| crystal | symmetry | case | method | remark | result | experimental value |
|---|---|---|---|---|---|---|
| CaAl2Si2 | - | thin film exposing the (11-20) face, around 8 angstroms thick, outermost calcium swapped out for strontium | PBEsol | - | ionization potential 3.5 eV | - |
| AlP | - | thin film exposing the (110) face, around 12 angstroms thick, outermost phosphorus swapped out for nitrogen | PBEsol | - | ionization potential 4.8 eV | - |
| CsRbAs2O4 | Pmc21 | - | PBE+D3(BJ) | - | hole effective mass mh* harmonically averaged over directions 3.008 m_0; RbAsO2–CsAsO2 mixing energy (Pbcm endmembers as reference) 5.636 meV per atom | - |
| HgZnTe2 | P3m1, No. 156 | (11-20) face, 8.9 Å slab | RPBE+D3(BJ) | - | EA 3.5 eV | - |
| Ti3CN2 | P-3m1, No. 164 | (10-10) face, 10.5 Å slab | LDA | - | theoretical band gap Eg 0.0 eV | - |
| MgCoGeO4 | Imma, No. 74 | Sn-for-Ge substitution, 1-in-4 replacement | r2SCAN | - | total spin magnetic moment of the cell 0.000 μB; largest local spin magnetic moment μ_spin 2.434 μB | - |
| Heusler CuAuZn2 | Fm-3m, No. 225 | - | PET-OMAD-S (machine-learned potential) | - | V/N 14 Å³/atom | volume 14.26 Å³/atom (diffraction) |
| PdNiGe | P4/nmm, No. 129 | (100) face, 9.0 Å slab | PBE | - | workfunction 4.5 eV | - |
| YB2C2 | P4/mbm, No. 127 | Cl-for-B substitution, 1-in-16 replacement | r2SCAN | - | density of states N(E) averaged over approximately EF ± 0.4 eV 0.144 states/eV per atom | - |
| rhombohedral perovskite CsGeCl3 | - | (11-20) face, 7.7 Å slab | PBEsol | - | ionization potential 5.8 eV | - |
| Y2Re4SiGeC2 | Amm2 | - | TPSS | doubtful: it includes the strain energy of another functional's geometry | YRe2SiC–YRe2GeC mixing energy (Cmcm endmembers as reference) -1.278 meV per atom | - |
| Cu | - | (111) film, about 8 Å thick, with Au for the outermost Cu | PBE | - | density of states N(E) averaged over approximately EF ± 0.2 eV 0.281 states/eV per atom | - |